Simulation summary

Formula	Space group	Method	Calculated band gap [eV]	observed
CuYTe2	R3m	evGW@r2SCAN	0.79	CuYTe2 (low-temperature trigonal, P-3m1): band gap 0.6 eV (ceramic)